Computed values

Crystal	Symmetry	Case	Theory	Remark	Result	experimental value
cuprite (red copper oxide)	-	(111) surface plane, 12.2 Å film	PBE0+D3(BJ)	-	electron affinity 3.2 eV	Cu2O (cuprite, Pn-3m): electron affinity 3.3 eV (approximate)
ZrGeSi4N8	Pm	-	TPSS	doubtful: it includes the strain energy of another functional's geometry	energy of mixing from GeSi2N4 and ZrSi2N4 in the P21/m structure 38.98 meV/atom	-
Pb5S2Se2Te	R-3m	(11-20) surface, 4.3 Å film	HSE03	-	electron affinity 3.1 eV	-
white tin (elemental tin)	-	(001) surface plane, 12.9 Å film	DFT-PBE	-	surface energy 0.4 J/m2	Sn (I41/amd): mean surface energy 0.673 J/m² (at melting point, in vacuum, zero creep)
Ga2AlP2As	I-4m2	(100) surface, 3.9 Å film	DFT-PBEsol	-	surface energy 0.7 J/m2	-
TiVTe4	P2/m	-	DFT-HSE06	-	largest spin moment on one atom 1.780 μB	-
rock-salt NbC	Fm-3m	-	r2SCAN+SOC	doubtful	density of states within about 0.4 eV of the Fermi level 0.348 states/eV per atom	-
Sn2GeSi	Pmm2	Sn-site As (next to 2 Ge and 2 Sn), under +0.5% of biaxial strain in the (001) plane ({001} on the underlying tetragonal axes), 6.25% As	DFT (LDA)	doubtful	density of states within about 0.4 eV of the Fermi level 0.157 states/eV per atom	-
scandium orthoaluminate (ScAlO3)	C2/m	-	DFT-PBE	-	volume 12 Å³/atom	ScAlO3 (Pnma): volume 9.30 Å³/atom (diffraction)
hafnium zirconate (HfZrO4)	Pc	Zr-site Ti, 1 in 4	B3LYP	-	computed widest gap near the Fermi level 4.866 eV; computed gap between filled and empty levels 4.866 eV	-
2H-plumbous iodide	P-3m1	-	DFT (LDA)	-	mean electron effective mass 0.29 m_e	-
BaSrZrRuO6	F-43m	-	revPBE	-	density of states within about 0.4 eV of the Fermi level 0.287 states/eV per atom; spin polarisation near the Fermi level -68.90 %; largest spin moment on one atom 1.360 μB; energy of mixing from Sr2ZrRuO6 and Ba2ZrRuO6 in the I4/m structure 6.640 meV/atom	-